Computed values

La4Ga6O15 (Ima2) | r²SCAN | effective mass of electrons 0.40 m_e
double perovskite LiLa$_2$TaO$_6$ | the study of doping limits (r²SCAN, against HSE06's band edges) | n-type Fermi-level pinning position below the conduction band edge 0.82 eV | p-type doping limit above the VBM 1.83 eV
1T-CrTe2 (P-3m1) | r²SCAN+D3 (remark: the magnetic order is undecided) | magnetization M 0.8 μ_B/atom [lab value: saturation moment per atom = 0.5667 μB]
orthorhombic Zr$_2$CuAl$_5$ (Pbam, no. 55) | r²SCAN | elongation of the Wulff shape 1 | Wulff shape flatness 1.01 | percentage of total facet area from the dominant form in the equilibrium morphology 23 % | ⟨γ⟩_Wulff 1.82 J m-2 | formation energy of a 5 nm nanoparticle -0.291 eV per atom | particle sphericity from the Wulff construction 0.95
cubic Ba$_3$InN (Pm$\bar{3}$m, no. 221), spin polarisation off | r²SCAN | density 5.17 g/cm³ | cohesive energy (E$_{coh}$) 3.16 eV per atom | N(E$_F$) 1.309 per eV per atom
orthorhombic Sc$_2$CuSi$_3$ (Fmmm, no. 69) | r²SCAN | density 4.00 g/cm³ | energy above the lowest-energy combination of other phases 16 meV per atom | cohesive energy (E$_{coh}$) 4.97 eV per atom | N(E$_F$) 0.29 per eV per atom
SrMg9Ga3 (C2/m) | r²SCAN | calculated energy band gap 0.0 eV
orthorhombic LiZn$_3$Ga (Cmcm, no. 63) | r²SCAN+rVV10 | magnetization M 0.0 μ_B/atom
monoclinic La$_7$InTa$_8$O$_8$N$_{16}$ (Cm, no. 8), (2$\bar{1}$0) facet | r²SCAN (remark: may be polar) | surface energy σ 1.5 J m-2
cubic PdSi$_{64}$ (P$\bar{4}$3m, no. 215), Cu interstitial defect ($\mathrm{Cu_{i}}$) | a hydrogen-like model (on r²SCAN's band mass) (remark: a hydrogen-like estimate) | donor energy level below the bottom of the conduction band 0.04 eV | distance of the deepest charge transition level from the closer band edge 0.04 eV
tetragonal MnPd$_5$Ge (P4/mmm, no. 123) | r²SCAN | E$_{surf}$ for the lowest-energy termination of the most easily formed face 1.50 J m-2
triclinic Mn$_2$Fe$_5$ (P$\bar{1}$, no. 2) | r²SCAN | formation energy per atom 0.1 eV per atom
monoclinic Be$_2$Sn$_2$As$_3$P (C2, no. 5) | r²SCAN+rVV10, without spin-orbit coupling, over all directions | effective mass of electrons 0.33 m_e
tetragonal Ag$_2$HgGeTe$_4$ (I$\bar{4}$, no. 82) | HSE06+D3 | magnetization M 0.0 μ_B/atom
hexagonal CaNi$_4$Zn (P$\bar{6}$m2, no. 187) | r²SCAN+rVV10 | elongation of the Wulff shape 1.14 | Wulff shape flatness 1 | percentage of total facet area from the dominant form in the equilibrium morphology 29 % | ⟨γ⟩_Wulff 1.852 J m-2 | formation energy of a 5 nm nanoparticle 0.042 eV per atom | particle sphericity from the Wulff construction 0.97
Si2Se (Cmcm) | r²SCAN | formation energy per atom -0.2 eV per atom